Calculated properties

compound & space group & case & theory & remark & result & measured \\
\hline
Au4Li & I4/mmm & on the lattice of Au4Cu & HSE06 & - & density of electronic states g(E) within roughly 0.2 eV on either side of the Fermi level 0.253 states/eV per atom & - \\
CsScSeTe & R3m, no. 160 & - & MS-B86bl & - & mean atomic volume 33.8 Å3/atom & - \\
RaGa$_2$H$_6$ & R3m, no. 160 & - & rVV10 & without LO-TO splitting & top zone-centre optical mode 1744 1/cm & - \\
Cd3GeI8 & R-3m & - & HSE06 & - & calculated E$_{gap}$ 2.46 eV & - \\
Lu$_2$WMo & P4mm, no. 99 & - & PBEsol+DMFT & - & calculated E$_{gap}$ 0.00 eV & - \\
Au$_2$CuSn & R3m, no. 160 & -1% (10$\bar{1}$0) biaxial strain & HSE06 & - & density of electronic states g(E) within roughly 0.2 eV on either side of the Fermi level 0.267 states/eV per atom; Fermi-surface average of v$_F$ 11.83 10⁵ m/s; average in-plane stress (σ$_{xx}$ + σ$_{yy}$)/2 (tensile > 0) -0.644 GPa & - \\
Al$_4$PAs$_3$ & Pmm2, no. 25 & - & PET-OMat-S (machine-learned potential) & - & θ$_D$ from elastic constants 410.9 K & - \\
Sc3Si2 & P4/mbm & - & PBEsol & - & formation energy per atom -0.79 eV atom⁻¹ & - \\
InSbV$_2$O$_8$ & P2, no. 3 & - & PBEsol & - & formation energy per atom -1.93 eV atom⁻¹ & - \\
HfTiMoPt & I4/mmm, no. 139 & - & PBEsol & - & longitudinal sound velocity v$_l$ (polycrystalline) 4.589 km s⁻¹; transverse sound velocity v$_t$ of the polycrystalline aggregate 2.179 km s⁻¹; θ$_D$ from elastic constants 286.8 K & - \\
MnNiGa & I4mm, no. 107 & - & r2SCAN & doubtful & formation energy per atom -0.27 eV atom⁻¹ & - \\
SrFeN & P4/nmm & - & PBEsol & without LO-TO splitting & top zone-centre optical mode 734 1/cm & - \\
HfTa$_2$N & P4/nmm, no. 129 & - & HSE06 & - & density of electronic states g(E) within roughly 0.2 eV on either side of the Fermi level 0.492 states/eV per atom & - \\
Bi$_3$Sb$_2$Te & P$\bar{3}$m1, no. 164 & - & r2SCAN & - & density of electronic states g(E) within roughly 0.2 eV on either side of the Fermi level 0.590 states/eV per atom & - \\
IrRh$_2$Al$_3$ & P4/mmm, no. 123 & - & HSE06 & - & lowest zone-center optical phonon frequency (negative if imaginary) 104.8 1/cm & - \\
V$_2$Zn$_5$In & C222, no. 21 & - & LDA & - & magnetic moment 0.54 μ_B/atom & - \\
Co$_2$PtPdSi$_2$ & P4mm, no. 99 & - & r2SCAN & without LO-TO splitting & top zone-centre optical mode 434 1/cm & - \\
BaSrOsH$_6$ & F$\bar{4}$3m, no. 216 & - & PET-OMat-S+D3(BJ) (machine-learned potential) & - & mean atomic volume 13.2 Å3/atom & - \\
TaNb$_2$Mo$_5$ & I4/mmm, no. 139 & - & PBEsol & - & c$_{33}$ 436.2 GPa; c$_{44}$ 80.90 GPa; VRH Poisson's ratio 0.318; longitudinal sound velocity v$_l$ (polycrystalline) 5.915 km s⁻¹; transverse sound velocity v$_t$ of the polycrystalline aggregate 3.054 km s⁻¹; θ$_D$ from elastic constants 403.4 K & - \\
TiRhCu$_2$ & P4/mmm, no. 123 & - & SCAN & - & mean atomic volume 12.9 Å3/atom & - \\
YCu$_3$P & P4mm, no. 99 & - & rSCAN & - & formation energy per atom -0.56 eV atom⁻¹ & - \\
SiO$_2$ & C2, no. 5 & under uniaxial strain of -0.75% in the [100] direction & HSE06 & - & calculated E$_{gap}$ 7.55 eV & unstrained SiO2 (phase not stated): band gap = 9.0 eV (300 K) \\
CuAl & Cmme, no. 67 & - & r²SCAN+SOC & - & mean atomic volume 13.2 Å3/atom & CuAl (C2/m): volume = 14.03 Å³/atom (diffraction) \\
TiMoGe$_2$Si$_2$ & Amm2, no. 38 & under uniaxial strain of -2% in the [001] direction & r2SCAN & - & density of electronic states g(E) within roughly 0.2 eV on either side of the Fermi level 0.385 states/eV per atom; energy relative to the unstrained structure 6.187 meV/atom; uniaxial tensile stress (negative in compression) -6.884 GPa & - \\
NbCoNiAl & F$\bar{4}$3m, no. 216 & under uniaxial strain of -1% in the [111] direction & HSE06 & - & density of electronic states g(E) within roughly 0.2 eV on either side of the Fermi level 0.397 states/eV per atom; spin polarization near E$_F$ -4.23 %; maximum atom-resolved spin moment 1.801 Bohr magnetons & - \\
Ta$_2$WMo$_3$ & P4/mmm, no. 123 & - & LAK & - & mean atomic volume 17.0 Å3/atom & - \\
ReCoB$_2$ & Amm2, no. 38 & - & r²SCAN+rVV10 & - & formation energy per atom -0.22 eV atom⁻¹ & - \\
Li3PSSe3 & Cm & - & HSE06 & - & formation energy per atom -0.91 eV atom⁻¹ & - \\
Li2TiF6 & P-31m & - & PBEsol & doubtful & harmonic average of the effective mass of holes over crystal directions 2.101 m₀ & - \\
rock-salt InAs & Fm$\bar{3}$m, no. 225 & -2% (001) biaxial strain & HISS & - & density of electronic states g(E) within roughly 0.2 eV on either side of the Fermi level 0.441 states/eV per atom; Fermi-surface average of v$_F$ 8.947 10⁵ m/s; energy relative to the unstrained structure 8.940 meV/atom; average in-plane stress (σ$_{xx}$ + σ$_{yy}$)/2 (tensile > 0) -3.464 GPa & - \\
NbSe2 & C2/m & - & SCAN+rVV10 & - & density of electronic states g(E) within roughly 0.4 eV on either side of the Fermi level 0.525 states/eV per atom & - \\
Sn3SiGe4 & Amm2 & -0.5% biaxial strain in the (100) plane & PBEsol & without LO-TO splitting & top zone-centre optical mode 333 1/cm & - \\